Simulation summary

## MnSnSe3 (#146), uniaxial ε_[0001] = +2%, ε_⊥ = 0
r2SCAN results
magnetic moment: 0.77 μB per atom

## BaSrCr2O6 (#225), (001)-plane biaxial strain: +2%
PBE results
magnetic moment: 0.00 μB per atom

## alpha-cobalt (#194)
r2SCAN results
magnetic moment: 1.74 μB per atom
measured: saturation moment per atom = 1.72 μB (bulk)

## KFe2As2 (#139)
PBE results
magnetic moment: 0.32 μB per atom

## GdScTe2 (R-3m), +1.6% uniaxial strain along [1-100]
PBE results
magnetic moment: 1.68 μB per atom

## Nb2TiVS8 (#8), (001)-plane biaxial strain: +1%
PBEsol results
magnetic moment: 0.09 μB per atom

## nickel (Ni)
SCAN results
magnetic moment: 0.75 μB per atom
measured: saturation moment per atom = 0.6 μB (fcc)

## SrFe2P4O14 (#2)
PBE+U results
magnetic moment: 0.00 μB per atom

## TaVSe5 (#107), P = 6 GPa
TPSS results
magnetic moment: 0.00 μB per atom

## VMn2Sn (#225)
PBEsol results
remark: doubtful
magnetic moment: 0.24 μB per atom

## Ca5Cr5O14 (#164)
PBE+U results
magnetic moment: 0.00 μB per atom

## Ba2RuSnO6 (#123)
PBEsol results
magnetic moment: 0.07 μB per atom

## Cs4Co3NiF12 (#139)
r2SCAN results
magnetic moment: 0.05 μB per atom

## FeCoPdRh (Pmmm)
PBEsol results
magnetic moment: 1.44 μB per atom

## Fe3Ni2 (#139)
LDA (VWN) results
magnetic moment: 1.80 μB per atom
measured: Fe0.6Ni0.4 (alloy, Fm-3m): saturation moment per atom = 1.78 μB (magnetisation)

## BaFeBO4 (#66)
PBE+U results
magnetic moment: 0.00 μB per atom

## gadolinium hexaboride (GdB6) (#221)
PBEsol results
magnetic moment: 0.97 μB per atom

## Bi2RuFeO6 (#146)
TPSS results
magnetic moment: 0.40 μB per atom

## TiV2NbS8 (#6)
PBEsol results
magnetic moment: 0.10 μB per atom

## SrPbRu2O6 (#121), (100)-plane biaxial strain: +2.4%
PBE results
magnetic moment: 0.37 μB per atom

## double perovskite strontium copper tungstate
LAK results
magnetic moment: 0.10 μB per atom

## FeCrSi2 (P21)
PBEsol results
magnetic moment: 0.16 μB per atom

## CuZrN2 (#166)
PBE results
magnetic moment: 0.17 μB per atom

## Fe2CoNi (#123), P = 2.5 GPa
PBEsol results
magnetic moment: 1.93 μB per atom